1. monoclinic ScGaBi₂S₆ (space group Pm, monoclinic): HSE06 hybrid DFT calculated band gap E_g 1.54 eV
2. tetragonal PbAl₂S₄ (space group I422, tetragonal): HISS B_0 45 GPa
3. trigonal KLiHgF₆ (space group P312, trigonal): DFT-LDA DOS within ~0.2 eV of E_F 1.104 states/eV per atom
4. B1 indium nitride, -3% strain applied along the [110] axis: r2SCAN meta-GGA energy difference ΔE with respect to the unstrained lattice 10.98 meV atom⁻¹, tension-positive uniaxial stress -9.524 GPa
5. orthorhombic tridymite (silica) (space group C222₁, orthorhombic), under biaxial strain of -2% in the (100) plane: rigid-ion Morse (force field) cell volume per atom 14.4 Å^3/atom [experimental value: unstrained SiO2 (C2221): volume 15.08 Å³/atom (diffraction)]
6. orthorhombic PdSi₂P₃ (space group Imm2, orthorhombic), keeping the NiSi₂P₃ lattice: r2SCAN meta-GGA average distance from each atom to its closest neighbor 2.210 Å, average nearest-neighbor distance at the 4-coordinate Pd site 2.289 Å
7. triclinic Na₃LiSn₂O₆ (space group P1, triclinic): DFT (PBEsol) formation energy per atom -1.72 eV per atom
8. ScGe2SbSeS4 (space group Cm): HSE12+SOC harmonic mean of the directional hole effective masses 0.335 m0
9. zinc blende aluminum antimonide, shear strain of +2.25% between the [110] and [001] directions: PET-OMAD-S (machine-learned potential) energy difference ΔE with respect to the unstrained lattice 1.748 meV atom⁻¹, shearing stress (τ) 0.860 GPa
10. Mg2Zn3SeTe4 (space group R3m): PET-OMAD-S+D3(BJ) (machine-learned potential) (remark: without LO-TO splitting) top zone-centre optical mode 320 cm⁻¹
11. rhombohedral SrZnNBr (space group R3̄m, rhombohedral): DFT (PBEsol) B_0 69 GPa
12. tetragonal Au₅SiP (space group P4/mmm, tetragonal): MACE-MPA-0 (machine-learned potential) cell volume per atom 18.2 Å^3/atom
13. trigonal Hf₃ZrIn₂C₂ (space group P3m1, trigonal): MACE-MPA-0 (machine-learned potential) C44 81.34 GPa, isotropic Poisson ratio (VRH) 0.243, longitudinal wave velocity of the polycrystalline aggregate 4.886 km/s, v_t (polycrystal) 2.846 km/s, Debye temperature Θ_D from the average sound velocity 359.4 K
14. rock-salt TaC (space group Fm-3m), -1% biaxial strain in the (110) plane: AM05 DOS within ~0.2 eV of E_F 0.300 states/eV per atom, ⟨v_F⟩ 9.765 10⁵ m/s, energy difference ΔE with respect to the unstrained lattice 4.658 meV atom⁻¹, half-trace of the in-plane stress tensor (compression negative) -7.219 GPa
15. tetragonal InScB₂N₄ (space group I4̄2m, tetragonal), keeping the InGaB₂N₄ lattice: r2SCAN meta-GGA low-frequency dielectric constant 17.0
16. tetragonal TaVCu₆Zn₄ (space group I4/mmm, tetragonal): MACE-MPA-0 (machine-learned potential) v_t (polycrystal) 2.128 km/s, Debye temperature Θ_D from the average sound velocity 300.9 K
17. trigonal Mo₄STe₇ (space group P3m1, trigonal): r2SCAN+rVV10 (remark: without LO-TO splitting) top zone-centre optical mode 376 cm⁻¹
18. orthorhombic Li₂H₄O₂BrI (space group Pmm2, orthorhombic), -1% strain applied along the [001] axis: SevenNet-0+D3(BJ) (machine-learned potential) energy difference ΔE with respect to the unstrained lattice 0.134 meV atom⁻¹, tension-positive uniaxial stress -0.316 GPa
19. orthorhombic PtCuS₂ (space group Pmna, orthorhombic): HSE06 hybrid DFT calculated band gap E_g 0.00 eV
20. orthorhombic Nb₂PdSi₂ (space group Immm, orthorhombic): HSE03 cell volume per atom 15.1 Å^3/atom
21. YCd2AsO6 (space group R3): HISS calculated E_g (direct) 4.689 eV, harmonic mean of the directional hole effective masses 2.570 m0, modulus of rigidity (Hill average) 83.60 GPa, Hill Young's modulus E_H 216.9 GPa, C11 341.5 GPa, C12 150.2 GPa
22. rhombohedral RaPdCl₆ (space group R3̄m, rhombohedral): r2SCAN meta-GGA formation energy per atom -1.42 eV per atom
23. orthorhombic BaYPd₂Al₄ (space group Amm2, orthorhombic): r2SCAN+SOC cell volume per atom 21.8 Å^3/atom
24. MgSc2Rh (space group P4mm), at 6 GPa: DFT-LDA DOS within ~0.2 eV of E_F 1.288 states/eV per atom, ⟨v_F⟩ 1.807 10⁵ m/s, highest spin moment of any atom 0.000 μB
25. Bi (space group I4/mmm): mBEEF (remark: doubtful: it relaxed to a cell whose proportions differ from the given one's by over 8%) DOS within ~0.2 eV of E_F 0.654 states/eV per atom, ⟨v_F⟩ 13.57 10⁵ m/s
26. corundum vanadium sesquioxide (space group R3̄c, rhombohedral), under biaxial strain of -2% in the (101̄0) plane: optB88-vdW+U magnetic moment 0.80 μ_B/atom
27. tetragonal magnesium thioaluminate (space group P4̄2m, tetragonal): GW (G0W0 from PBE) calculated band gap E_g 4.54 eV [experimental value: MgAl2S4 (Pnma): optical gap 4.33 eV (at 13 K, by optical absorption, on a single crystal)]
28. Cs5CuAs2 (space group R-3m): DFT (PBEsol) effective mass of electrons 0.42 m0
29. tetragonal CaZr₂Ir₂ (space group I4/mmm, tetragonal), under biaxial strain of -3% in the (001) plane: HSE06 hybrid DFT cell volume per atom 21.6 Å^3/atom
30. Mg2Be2SSe3 (space group P3m1): DFT (PBEsol) (remark: without LO-TO splitting) top zone-centre optical mode 588 cm⁻¹
31. rhombohedral Al₄NAs₂P (space group R3m, rhombohedral): r2SCAN meta-GGA mass density 3.319 g/cm³, average distance from each atom to its closest neighbor 2.220 Å, a 3.763 Å, unit-cell edge length c 37.06 Å, mean first-shell distance ⟨R⟩ for the Al site 2.298 Å
32. orthorhombic dicobalt nitride (space group Pnnm, orthorhombic), shear strain of +3.6% between the [010] and [100] directions: PBEsol+DMFT largest lasting magnetic moment of any d shell in the paramagnetic regime 0.390 μB, largest instantaneous d-shell moment m_inst 1.593 μB, effective mass enhancement 1.669